DFT results

With GGA-PBEsol, we obtain for the (001) surface of rock-salt ScS (space group Fm-3m) (7.7 Å film) a density of states within about 0.2 eV of the Fermi energy of 0.458 states/eV per atom.
Calculations on the Mg$_{2}$Sn$_{3}$O$_{8}$(100) surface (space group No. 12) (9.9 Å film) with GGA-PBEsol yield a mean nearest-neighbour distance of 2.001 Å, a vertical distance between the film's topmost and bottommost nuclei of 7.678 Å and a minimum interatomic distance of 1.889 Å.
With GGA-PBEsol, we obtain for the (010) surface of PtPdSe4 (space group P21/c) (11.8 Å film) an EA of 4.5 eV.
With r²SCAN, we obtain for a (110) slab of zinc telluride (ZnTe) (17.5 Å film) an E$_{vac}$ − E$_{VBM}$ of 5.4 eV. Experimentally, the (110) surface of ZnTe (F-43m) has an ionisation energy of 5.76 eV ((110) face).
Calculations on YAu4Ag (space group F-43m) with GGA-PBEsol yield a density of states within about 0.4 eV of the Fermi energy of 0.479 states/eV per atom.
With rev-vdW-DF2, we obtain for Zr4Se5S3 (space group P1) (remark: doubtful: it includes the strain energy of another functional's geometry) a ΔH$_{f}$ of -1.4 eV atom⁻¹.
With GGA-PBE, we obtain for the GaAl$_{4}$As$_{3}$Sb$_{2}$(11$\bar{2}$0) surface (space group No. 160) (6.3 Å film) an E$_{vac}$ − E$_{VBM}$ of 5.1 eV.
With revTPSS, we obtain for niobium phosphide (NbP) (space group No. 109) a theoretical energy separation between the highest filled and lowest empty states of 0.038 eV.
Calculations on CuSi$_{2}$P$_{3}$ (space group No. 156) with GGA-PBEsol yield a density of states within about 0.4 eV of the Fermi energy of 0.364 states/eV per atom.
With GGA-PBEsol, we obtain for the LaYSb$_{2}$(11$\bar{2}$0) surface (space group No. 166) (9.0 Å film) a workfunction of 3.5 eV.
With PBE+D3, we obtain for a sheet of 2H-SnS2 (space group P-3m1) (2 layers) an EA of 5.4 eV. Experimentally, SnS2 (P-3m1) has an electron affinity of 4.16 eV (single crystal, 300 K, slight surface contamination, possible band bending, XPS and IPES).
Calculations on a sheet of BiSbSe2Te with GGA-PBEsol yield an E$_{vac}$ − E$_{VBM}$ of 5.6 eV.
With rSCAN, we obtain for Nb$_{2}$Co$_{2}$SnPb (space group No. 115) (remark: doubtful: it includes the strain energy of another functional's geometry) a mixing enthalpy with respect to F$\bar{4}$3m NbCoSn and F$\bar{4}$3m NbCoPb of 0.998 meV per atom.
With GGA-PBEsol, we obtain for antimony at the selenium position in ordered ZnSe$_{0.5}$Te$_{0.5}$ (space group No. 160) (1 in 7) a unit-cell parameter a of 4.158 Å, a lattice parameter c of 20.41 Å, a mean distance between the dopant and its 4 nearest neighbours of 2.568 Å and a volume change per atom of 1.242 %.
With GGA-PBEsol, we obtain for ordered ZnSe$_{0.75}$S$_{0.25}$ (space group No. 215) a static ε$_{r}$ of 10.
Calculations on chlorine at the oxygen position (next to 1 Hf and 1 Zr) in Ba$_{2}$ZrHfO$_{6}$ (space group No. 123) (16.7% Cl) with GGA-PBE (remark: doubtful) yield a net magnetic moment of the simulation cell (spin only) of 0.135 μ_B and a maximum local spin moment of 0.038 μ_B.
With PBEsol+D3, we obtain for the (0001) surface of akimotoite (MgSiO3) (space group R-3) (18.3 Å film) a theoretical minimum direct band gap of 4.338 eV. As measured, bulk MgSiO3 (enstatite, Pbca) has a band gap of 8.8 eV (300 K, normal-incidence specular reflectance).
With AM05, we obtain for a neutral missing silicon atom in hafnium silicate (HfSiO$_{4}$) (space group No. 216) (24-atom cell, from the pure elements) (remark: doubtful: it includes the strain energy of another functional's geometry) a defect formation energy of 16.4 eV.
With GGA-PBEsol, we obtain for the TaNbCN(11$\bar{2}$0) surface (space group No. 160) (9.4 Å film) a workfunction of 4.0 eV.
With PBE+D3(BJ), we obtain for tungsten at the zirconium position in zirconium trichloride (ZrCl$_{3}$) (space group No. 193) (1 in 6) a density of states within about 0.4 eV of the Fermi energy of 0.385 states/eV per atom.
Calculations on gallium at the silicon position (site 3 of 4) in silica (SiO$_{2}$) (space group No. 5) (25% Ga) with DFT-LDA yield a theoretical maximum gap around the Fermi energy of 4.975 eV and a theoretical energy separation between the highest filled and lowest empty states of 0.000 eV. Measurements on undoped SiO2 (α-quartz, P3121) find a band gap of 8.9 eV.
With GGA-PBEsol, we obtain for Hf$_{4}$CP$_{4}$ (space group No. 139) (remark: without LO-TO splitting) a highest optical phonon frequency at Γ of 445 cm⁻¹.
With GGA-PBEsol, we obtain for rhombohedral Ba3TiMoO8 (space group R3m, rhombohedral) a theoretical band-gap energy of 2.8 eV.
Calculations on the rutile-type ruthenium dioxide(100) surface (4.5 Å film) with r²SCAN yield a density of states within about 0.2 eV of the Fermi energy of 0.857 states/eV per atom.
With PET-OMAD-S (machine-learned potential), we obtain for a neutral missing osmium atom in CsOs$_{2}$O$_{6}$ (space group No. 141) (36-atom cell, from the pure elements) a defect formation energy of 3.6 eV.
Calculations on a freestanding sheet of ordered Hf$_{0.5}$Ti$_{0.5}$S$_{3}$ (space group No. 6) (1 layer) with PBE+D3(BJ) yield a ΔH$_{f}$ of -1.2 eV atom⁻¹.
Calculations on MgZnSiS$_{4}$ (space group No. 74) with GGA-PBEsol (remark: doubtful) yield a static ε$_{r}$ of 14.
Calculations on Cs$_{2}$Pb$_{2}$Br$_{3}$Cl$_{3}$ (space group No. 69) with PBE+D3(BJ) yield a ΔH$_{f}$ of -1.6 eV atom⁻¹.
Calculations on the neutral lithium interstitial in selenium disulfide (SeS$_{2}$) (space group No. 5) (24-atom cell, Se-rich) with PET-OMat-S+D3(BJ) (machine-learned potential) yield a defect formation energy of -1.2 eV.
With PBE+D3(BJ), we obtain for the KSbS$_{2}$(001) surface (space group No. 15) (11.9 Å film) (remark: doubtful: it includes the strain energy of another functional's geometry) a surface energy of 0.3 J m-2.
With PET-MAD-S 1.6+D3(BJ) (machine-learned potential), we obtain for ordered WS$_{1.5}$Se$_{0.5}$ (space group No. 6) a mean atomic volume of 19 Å³/atom.
Calculations on the ordered RbCl$_{0.5}$Br$_{0.5}$(110) surface (space group No. 123) (8.7 Å film) with GGA-PBE yield an EA of 1.6 eV.